First-principles data

Formula, Symmetry, Case, Functional, Result, measured
Al6Sb4Te3, Imm2, -, r²SCAN+rVV10, atomic volume 32.1 A^3/atom, -
B₂Ir₃La(11-21) surface, No. 191, -, r2SCAN, γ_surf 1.69 J m-2, -
BeGa₂GeN₄, No. 7, -, r²SCAN+rVV10, shear modulus μ 132 GPa; elastic modulus 327 GPa, -
SrCaIn4Sb2As2, P21/m, (100) surface, r²SCAN+rVV10, E_vac − E_F 3.71 eV, -
B₆RuY₂, No. 55, -, "r²SCAN, Reuss's bound at 300 K", bulk modulus in the Reuss approximation at T = 300 K from the r2SCAN meta-GGA 197.6 GPa, -
GeNdO₆Ta, No. 149, -, r²SCANh, high-frequency relative permittivity 3.87; lowest Γ-point optical vibrational wavenumber 95 1/cm; highest optical phonon frequency for q → 0 including the nonanalytic term 778 1/cm, -
ZnIn2Ga2As4Te, R3m, -, HSE06, theoretical min. direct gap 0.50 eV, -
TaVO4, Cmmm, -, r²SCAN+U, theoretical E_g 1.09 eV, -
Al₃Br₄GaI₄In₄Te₈, No. 156, -, r²SCAN+rVV10, shear modulus μ 11 GPa; elastic modulus 28 GPa, -
CsReO4, R3, -, PBE0, ΔH_f -1.88 eV/atom, CsReO4 (Pnma): formation enthalpy = -1104 kJ/mol (evaluated thermochemical data)
lithium gallate, No. 92, -, HSE06, theoretical min. direct gap 5.12 eV; volumetric mass density 4.03 g cm⁻³; energy above the convex hull of competing phases 12 meV per atom, "LiGaO2 (Pna21): band gap = 5.2 eV; LiGaO2 (phase not stated): density = 4187 kg/m³, or 4.187 g/cm³ (single crystal, orthorhombic 2mm)"
α-tin monosulfide, -, -, HSE06, theoretical min. direct gap 1.54 eV, smallest direct gap = 1.5 eV (orthorhombic alpha)
Ag₂LuPd₂, No. 65, -, r2SCAN, volumetric mass density 11.58 g cm⁻³; energy above the convex hull of competing phases 6 meV per atom; cohesive energy (E_coh) 4.25 eV/atom; density of states at the Fermi energy 0.16 per eV per atom, -
MnAl4As2P2Se, Imm2, -, HSE06, theoretical min. direct gap 2.16 eV; volumetric mass density 3.36 g cm⁻³; energy above the convex hull of competing phases 39 meV per atom, -
GeS, R-3m, "temperature: 300, bands: hse06, carriers: holes, doping: 19", strained cells' stresses (r²SCAN+rVV10), longitudinal elastic modulus (AMSET input) 67 GPa, -
TlI3, P-3c1, "gap: HSE06, wavelength: 589, thickness: 500", "an independent-particle absorption spectrum (r²SCAN, shifted to HSE06's gap)", theoretical absorption onset relative to the band gap 0.09 eV; refractive index at 589 nm 3.47; birefringence Δn at 589 nm 0.132, -
BiO₃Y, No. 161, -, HSEsol, theoretical min. direct gap 4.53 eV; volumetric mass density 7.42 g cm⁻³; energy above the convex hull of competing phases 71 meV per atom, "BiO3Y (defective fluorite-type cubic, Fm-3m): smallest direct gap = 3.6 eV (film, spectroscopic ellipsometry and optical transmission)"
BiKO₆Ti₂, No. 28, -, "MS2, at 0 K, by one route", P_s 90.3 μC/cm2, -
As₃Ge₃Li, No. 12, -, r²SCAN+rVV10, volumetric mass density 4.24 g cm⁻³; energy above the convex hull of competing phases 32 meV per atom; cohesive energy (E_coh) 3.45 eV/atom, -
Rb3ReO5, P21, (10-1) surface, r2SCAN, γ_surf 0.17 J m-2, -
Cu2MgO4, I41/a, temperature: 300, "Boltzmann equation in PET-MAD, on a structure that the potential relaxed and DFT didn't", "average phonon thermal conductivity at 300 K from Boltzmann transport with an ML potential 5.03 W m⁻¹ K⁻¹; lattice contribution to the thermal conductivity at 300 K, maximum over all directions (Boltzmann transport, machine-learnt potential) 5.36 W m⁻¹ K⁻¹; lattice thermal conductivity along the least conductive direction at 300 K (BTE, machine-learned potential) 4.37 W m⁻¹ K⁻¹; highest-to-lowest directional ratio of lattice thermal conductivity κ_l at 300 K obtained by solving the BTE with a machine learning potential (MLP) 1.23; average lattice thermal conductivity without isotope scattering at 300 K from the Boltzmann transport equation with a machine-learned interatomic potential 5.08 W m⁻¹ K⁻¹; MLIP-predicted mean relative line width of the phonon modes at 300 K from the Peierls-Boltzmann equation 3.00 %", -
AcO₃Ti, No. 140, -, r2SCAN, largest atomic magnetic moment 0.52 μB; μ_0M_s 0.00 T; magnitude of the spin polarization at the Fermi level 0.00 %; energy by which FM order is favored over the best competing order -6 meV per magnetic atom, -
As₂Bi₁₇, No. 146, -, r²SCAN+rVV10, theoretical E_g 0.00 eV, -
As₃GaInPtSr₂, No. 156, -, r²SCAN with spin-orbit coupling, r2SCAN average energy separation of spin-split bands at the Fermi level 150 meV, -